Simulation summary

Calculations on the (100) surface of MgPb2Sn2Se5 (Imm2) (8.3 Å film) with HSE06 yield an ionization potential of 4.74 eV. Calculations on the (100) surface plane of LaSeCl (Pnma) (11.3 Å thick film) with TASK yield an ionization potential of 5.97 eV. Calculations on NaMg₂AlSe₃S (Cm) with PBEsol yield a vt (polycrystal) of 1.976 km/s and a Debye temperature derived from elastic moduli of 226.2 K. With HSE06, we obtain for the (11-20) surface of KAsSeO6 (P312) (7.3 Å film) a surface energy γ of 0.50 J m⁻². With PET-OMat-S (machine-learned potential), we obtain for the (100) surface plane of VPt₇ (I4/mmm) (5.8 Å thick film) a surface energy γ of 2.07 J m⁻². With HSE06, we obtain for Rb₄BeP₂ (R3̄m) a calculated energy band gap of 1.57 eV. With r2SCAN+D3(BJ), we obtain for the (112̄0) surface plane of LiNbO₂ (R3m) (10.1 Å thick film) an ionization potential of 3.11 eV. Calculations on the (11-20) surface of SrZnO2 (R-3m) (3.8 Å film) with r²SCAN yield a calculated energy band gap of 3.35 eV. Measurements on SrZnO2 (Pnma) find a band gap of 3.95 eV (nanostructure, optical absorption edge). Calculations on W-site Bi (Bi_W) (site 3 of 3) in TaW₃S₄Se₄ (Pm) (sublattice concentration 1/6) with r2SCAN+D3(BJ) yield a substitution energy E_sub of 5.23 eV. With r2SCAN+SOC, we obtain for the (100) surface plane of InSnBi (I4mm) (5.4 Å thick film) (remark: doubtful) a work function Φ of 3.92 eV. With r²SCAN, we obtain for N substituting for C (site 1 of 2) in GeSi11C2 (R3m) (1 in 6) a lattice parameter a of 3.725 angstrom, a c of 62.96 angstrom, an average distance from the dopant atom to the nearest neighboring atom of 1.772 angstrom and a volumetric strain based on volume per atom of 2.768 %. Calculations on NaFeSe₂O₈ (C2/m) with r²SCAN yield a max. atomic spin moment ms of 4.069 Bohr magnetons. With HISS, we obtain for the (010) surface plane of Cd₃ZnS₃Te (Cm) (10.3 Å thick film) (remark: doubtful: it includes the strain energy of another functional's geometry) a surface energy γ of 0.25 J m⁻². With OFR2, we obtain for a neutral S vacancy defect (Vac_S) (next to 4 Zn) in MgZn₃S₂Se₂ (R3m) (32-atom supercell, elemental reference states) (remark: doubtful: it includes the strain energy of another functional's geometry) an E_f of 3.90 eV. With HSEsol, we obtain for the (10-10) surface of Al3AsSb2 (P63mc) (7.3 Å film) a calculated direct band gap of 1.474 eV. With PBEsol+DMFT, we obtain for Zr₂Ir₂CoNiAl₂ (P4̄m2) a maximum long-time d-shell magnetic moment in the paramagnetic phase of 0.792 Bohr magnetons and a largest instantaneous d-shell magnetic moment of 1.553 Bohr magnetons.